Calculated properties

LDA gives a neutral Co-site vacancy (VCo) in CoTeS₂ (R-3m) (28 atoms/cell) an electronic density of states near the Fermi level (within about 0.4 eV) of 0.590 states/eV per atom.
r2SCAN+rVV10 predicts that P substituting for C (site 1 of 2) in Zr4NiC3 (P63/mmc) (1 in 18) has an electronic density of states near the Fermi level (within about 0.4 eV) of 0.310 states/eV per atom.
PBEsol gives a Pt-for-Cu substitution (PtCu) (next to 7 Cu, 4 Ga and 1 Ge) in Cu₄GaGe (Imma) (dopant: Pt, 6.25%) an electronic density of states near the Fermi level (within about 0.4 eV) of 0.248 states/eV per atom.
r²SCAN gives a Pd-for-Hf substitution (PdHf) in Hf₂Ge (I4/mcm) (substituted fraction x = 1/16) an electronic density of states near the Fermi level (within about 0.4 eV) of 0.516 states/eV per atom.
GFN1-xTB (tight binding) gives a S-for-C substitution (SC) in Ge₂SiC (R3m) (dopant: S, 14.3%) (remark: doubtful: it relaxed to a cell whose proportions differ from the given one's by over 8%) an electronic density of states near the Fermi level (within about 0.4 eV) of 0.349 states/eV per atom.
r2SCAN+D3(BJ) gives a neutral Zn-site vacancy (VZn) (4-fold site) in ordered Mg₀.₅Zn₁.₅LaAl₂ (P-4m2) (30 atoms/cell) an electronic density of states near the Fermi level (within about 0.4 eV) of 0.394 states/eV per atom.
HSE06 predicts that a Pd-for-Au substitution (PdAu) in Sr₂AuZn₅ (P2₁/m) (substituted fraction x = 1/4) has an electronic density of states near the Fermi level (within about 0.4 eV) of 0.424 states/eV per atom.
r²SCAN predicts that a neutral Sr-site vacancy (VSr) in Sr₂Pt₄Ga₃Bi (C222) (30 atoms/cell) has an electronic density of states near the Fermi level (within about 0.4 eV) of 0.435 states/eV per atom.
PBEsol gives a Zn-for-In substitution (ZnIn) in PdAu₅In₂ (Pbam) (dopant: Zn, 6.25%) an electronic density of states near the Fermi level (within about 0.4 eV) of 0.347 states/eV per atom.
r²SCAN gives MoSn5 (I4/mcm) an electronic density of states near the Fermi level (within about 0.4 eV) of 0.234 states/eV per atom.
PBEsol gives Ca₂In (Pnma) an electronic density of states near the Fermi level (within about 0.4 eV) of 0.795 states/eV per atom.
r²SCAN gives P substituting for N (site 2 of 6) in Nb5V2CN6 (P3m1) (16.7% P) an electronic density of states near the Fermi level (within about 0.4 eV) of 0.317 states/eV per atom.
HSE03 gives a Sb-for-Ge substitution (SbGe) (site 3 of 3) in LiCo₆Ge₆ (P-31m) (substituted fraction x = 1/18) an electronic density of states near the Fermi level (within about 0.4 eV) of 0.245 states/eV per atom.
PBEsol gives a neutral Al-site vacancy (VAl) (site 4 of 6) in NiAgCu₂Al₆ (Cm) (30 atoms/cell) an electronic density of states near the Fermi level (within about 0.4 eV) of 0.228 states/eV per atom.
PBEsol gives Zr4CoRu3Si4 (P-1) (remark: doubtful: it relaxed to a cell whose proportions differ from the given one's by over 8%) an electronic density of states near the Fermi level (within about 0.4 eV) of 0.550 states/eV per atom, a polycrystalline shear modulus in the Voigt-Reuss-Hill approximation of 96.38 GPa, an aggregate Young's modulus Y (VRH) of 248.1 GPa, a highest Γ-point phonon frequency of the simulation cell of 423.6 cm⁻¹, a ΔE_mix vs. Cmcm ZrCoSi and Cmcm ZrRuSi of -0.229 meV per atom and a polycrystalline Poisson's ratio ν (Hill average) of 0.287.
LDA predicts that Y₄BiTe₃ (Cmmm) has an electronic density of states near the Fermi level (within about 0.4 eV) of 0.474 states/eV per atom.
r²SCAN gives a Pt-for-Au substitution (PtAu) in Pd₅Au₂Cu (I4/mmm) (dopant: Pt, 12.5%) an electronic density of states near the Fermi level (within about 0.4 eV) of 1.044 states/eV per atom.
HSE06 predicts that a Rh-for-Zr substitution (RhZr) in rock salt ZrN (substituted fraction x = 1/16) has an electronic density of states near the Fermi level (within about 0.4 eV) of 0.244 states/eV per atom.
r²SCAN predicts that a neutral N interstitial (Nᵢ) in Ba₂Mg₆Ge₃ (P31m) (33 atoms/cell) has an electronic density of states near the Fermi level (within about 0.4 eV) of 0.338 states/eV per atom.
r2SCAN+SOC predicts that a neutral Cu-on-Ag antisite defect (CuAg) in Sc₄Pt₂AgCu (R-3m) (32 atoms/cell) has an electronic density of states near the Fermi level (within about 0.4 eV) of 0.603 states/eV per atom.
r2SCAN+rVV10 predicts that N substituting for S (next to 3 Ta) in TaSn2S2Se4 (P3m1) (1 in 8) has an electronic density of states near the Fermi level (within about 0.4 eV) of 0.241 states/eV per atom.
In experiments on Fe3GeTe2 (P63/mmc), the ordered moment is 1.625 μB (for Fe, saturation moment per Fe at 0 K). r2SCAN+rVV10 predicts that Fe₃GeTe₂ (P6₃/mmc) has an electronic density of states near the Fermi level (within about 0.4 eV) of 0.500 states/eV per atom, a degree of spin polarisation around E_F of -3.55 % and a max. atomic spin moment m_s of 2.825 μB.
vdW-DF-cx predicts that a Cl-for-Te substitution (ClTe) in 1T-TiTe₂ (substituted fraction x = 1/18) has an electronic density of states near the Fermi level (within about 0.4 eV) of 0.567 states/eV per atom.
PBEsol gives a neutral Co-site vacancy (VCo) (site 3 of 5) in NbCo₃ (P3m1) (36 atoms/cell) (remark: not the ground state) an electronic density of states near the Fermi level (within about 0.4 eV) of 1.387 states/eV per atom, a degree of spin polarisation around E_F of -21.09 %, a net spin magnetic moment per cell of 14.94 μB and a max. atomic spin moment m_s of 1.232 μB.